Simulation summary

| Compound | Symmetry | Case | Theory | Result | observed |
|---|---|---|---|---|---|
| Na2HgSe2 | I4/mmm | - | r2SCAN meta-GGA | a-axis length 4.243 angstrom; lattice constant c 16.37 angstrom; mass density 4.559 g/cm^3; mean nearest-neighbour distance 2.664 angstrom | - |
| cubic inverse perovskite Ca3GeO | - | under an applied pressure of 4 GPa | DFT (PBEsol) | computed band gap 0.00 eV | Ca3GeO (Imma): optical gap = 0.8 eV (from a Tauc plot for a direct gap, at room temperature, by diffuse reflectance, on a pressed powder) |